Calculated properties

C3 Nd2 Ni17 (R3̄m, no. 166) was studied in GGA-PBE, where its formation energy per atom equals -0.08 eV per atom.
Within DFT-LDA, Fe1 Ga1 (Pm3̄m, no. 221) (constrained to the RuGa lattice) is found to have an average DOS within approximately ±0.2 eV of the Fermi level of 1.323 states/eV per atom, an average band velocity magnitude at EF of 2.410 10⁵ m/s, a spin polarization P close to the Fermi level of -73.40 % and a maximum site-projected spin moment of 0.809 μB.
O4 Ti1 V1 (Cmmm, no. 65) (+0.5% strain applied along the [001] axis) was studied in GGA-PBEsol, where its longest center-to-vertex distance in the V coordination polyhedron equals 1.932 angstrom and its ⟨ε⊥⟩ equals -0.160 %.
Within r²SCAN, ordered AlP₀.₇₅As₀.₂₅ (Cm, no. 8) (ε = -3.6% along [010], all other strain components zero) is found to have a harmonic average of the effective mass of holes over crystal directions of 0.345 m₀, an energy difference ΔE with respect to the unstrained lattice of 14.75 meV atom⁻¹ and a uniaxial stress (tension positive) of -6.381 GPa.
ordered Sn₀.₂₅Si₀.₇₅ (P4̄m2, no. 115) was studied in GFN1-xTB (tight binding), where its elastic constant C44 equals 38.61 GPa, its Poisson's ratio (Voigt–Reuss–Hill average) equals 0.320, its hardness (Vickers, empirical estimate) equals 4.960 GPa, its isotropic aggregate VP equals 5.960 km s⁻¹, its transverse acoustic velocity vT in polycrystalline form equals 3.066 km s⁻¹ and its Debye temperature (elastic) equals 353.8 K.
Within r²SCAN, Mn2AlP2 (Cmmm) (remark: doubtful: it includes the strain energy of another functional's geometry) is found to have a formation energy per atom of 0.02 eV per atom.
Measurements on InGaO3 (β-Ga2O3 type, C2/m) find a band gap of 3.3 eV (approximate). Within GW (G0W0 from PBE), InGaO₃ II is found to have a calculated minimum direct band gap of 3.123 eV.
ordered InP₀.₅As₀.₅ (R3m, no. 160) was studied in PET-MAD-S 1.6 (machine-learned potential), where its formation energy per atom equals -0.37 eV per atom.
Within GW (G0W0 from PBE), PbF4 (I4/mmm) is found to have a calculated electronic band gap of 3.88 eV.
Measurements on TiN (Fm-3m) find a bulk modulus of 277 GPa. Within r²SCAN, rock-salt TiN (Fm-3m) is found to have a bulk modulus B0 of 295 GPa.
In experiments on unstrained MnO2 (pyrolusite, P42/mnm), a = 4.388, c = 2.865 Å (298 K, X-ray diffraction) and the density is 5.03 g/cm³ (298 K). rutile manganese(IV) oxide (+1% strain applied along the [001] axis) was studied in GGA-PBEsol, where its lattice parameter a equals 4.363 angstrom, its c lattice constant equals 2.860 angstrom, its calculated density equals 5.303 g/cm^3, its average nearest-neighbor distance ⟨dNN⟩ equals 1.873 angstrom, its shortest Mn–neighbor distance in the first coordination shell equals 1.873 angstrom and its longest center-to-vertex distance in the Mn coordination polyhedron equals 1.876 angstrom.
Within GGA-PBEsol, Pb3 Pt1 S7 Zr1 (I4mm, no. 107) is found to have an average DOS within approximately ±0.4 eV of the Fermi level of 0.273 states/eV per atom.
As measured, unstrained GaP (F-43m) has a hole mass of 0.6 m_e (weighted average). zinc-blende GaP (F-43m) (+1% biaxial strain in the (110) plane) was studied in revPBE, where its harmonic average of the effective mass of holes over crystal directions equals 0.220 m₀.
When Sc3PbB (Pm-3m) at ambient pressure is measured, the volume is 19.75 Å³/atom (diffraction). Within r²SCAN, Sc3PbB (Pm-3m) (at 6 GPa) is found to have a volume per atom of 19.2 A^3/atom.
Cs2 Cu1 F6 Fe1 (P3̄m1, no. 164) was studied in PBE+U, where its volume per atom equals 19.4 A^3/atom.
Within PET-OMAD-S+D3(BJ) (machine-learned potential), Br6 Cd1 Ge1 (R3, no. 146) is found to have a volume per atom of 27.0 A^3/atom.
Within GGA-PBE, a sheet of W2S3Se is found to have an electron effective mass m* of 0.34 m₀.
Co5 Cu1 Te8 (F4̄3m, no. 216) was studied in GGA-PBEsol, where its average DOS within approximately ±0.4 eV of the Fermi level equals 0.486 states/eV per atom.
A 2D form of S4 Sn1 Ti1 (uniaxial ε = +3% along the shortest lattice translation) was studied in GGA-PBEsol (remark: doubtful: the gap is so narrow that the bands may be crossed or inverted), where its calculated electronic band gap equals 0.11 eV.
ordered Sn₀.₅Si₀.₅O₂ (I4̄, no. 82) (ε_biax = +1% in the (110) plane) was studied in PBE+D3(BJ) (remark: doubtful), where its harmonic average of the effective mass of holes over crystal directions equals 4.691 m₀.
Within GGA-PBE, Co3 Rh1 (R3̄m, no. 166) is found to have an average DOS within approximately ±0.2 eV of the Fermi level of 1.239 states/eV per atom, an average band velocity magnitude at EF of 2.948 10⁵ m/s, a spin polarization P close to the Fermi level of -54.02 % and a maximum site-projected spin moment of 1.799 μB.
ordered Cd₀.₂₅Mg₀.₇₅Te (Cm, no. 8) was studied in PET-OMat-S (machine-learned potential), where its Hill-averaged shear modulus GH equals 12.32 GPa, its Young's modulus (Voigt–Reuss–Hill average) equals 33.04 GPa, its Poisson's ratio (Voigt–Reuss–Hill average) equals 0.341, its isotropic aggregate VP equals 3.516 km s⁻¹, its transverse acoustic velocity vT in polycrystalline form equals 1.728 km s⁻¹ and its Debye temperature (elastic) equals 176.6 K.
Within PBEsol+D3(BJ), antifluorite dirubidium sulfide (Fm3̄m, no. 225) (at 2 gigapascals) is found to have a calculated electronic band gap of 2.19 eV.
Au1 Cd1 Mg1 Y1 (F4̄3m, no. 216) (constrained to the MgYAuIn lattice) was studied in DFT-LDA, where its average DOS within approximately ±0.2 eV of the Fermi level equals 0.529 states/eV per atom and its average band velocity magnitude at EF equals 6.366 10⁵ m/s.